LiSi2B (201) surface (P42/nmc, #137) by DFT-r2SCAN => specific surface energy 1.6 J/m²
rhombohedral BiFeO3 by r2SCAN+U => volume 13 A^3/atom [experimental value: volume 12.48 Å³/atom (diffraction)]
Rb8Ba6Lu6PdTe7O42 (R-3, #148) by DFT-r2SCAN => shear elastic modulus 91 GPa, Young's modulus 223 GPa
CaMnAl2O6 (C2/m, #12) by r2SCAN+U+rVV10 => total magnetic moment per atom 0.0 μB per atom
YCu5S4 (P-1) by r2SCAN+rVV10 => calculated VBM–CBM gap 1.5 eV
CaCr6Sn (R-3, #148) by DFT-r2SCAN => enthalpy of formation 0.3 eV atom⁻¹
Li3CoMnGaMo2O8 (P2, #3) by r2SCAN+U => largest local moment 4.15 μB, spontaneous magnetization 0.15 T, energy gain of the FM state over the most stable alternative spin configuration -124.2 meV per magnetic atom
Hf4Mn3Co2Ga3 (C2/m, #12) by DFT-r2SCAN => total magnetic moment per atom 0.3 μB per atom